Simulation summary

DFT-HSE06 run on monoclinic FeGe2 [C2/m, No. 12] finished: mean density of states in a window of roughly ±0.2 eV centred on EF = 0.243 states/eV per atom, spin polarization near EF = -9.05 %, largest on-site spin moment = 1.773 μB [experiment: FeGe2 (tetragonal Al2Cu type, I4/mcm): ordered moment 1.2 μB (for Fe)]
r2SCAN+D3(BJ) run on triclinic C7H10O5 [P1, No. 1], at 4 GPa (remark: doubtful) finished: volumetric strain = -16.50 %
DFT-HSE06 run on cubic FeCo4Pt [F-43m, No. 216], on the lattice of NbCo4Pt finished: mean density of states in a window of roughly ±0.2 eV centred on EF = 0.507 states/eV per atom, spin polarization near EF = -51.91 %, largest on-site spin moment = 3.411 μB
EAM (force field) run on tetragonal Ta3Au2 [I4/mmm, No. 139] (remark: doubtful: it relaxed to a cell whose proportions differ from the given one's by over 8%) finished: volume = 18 A^3/atom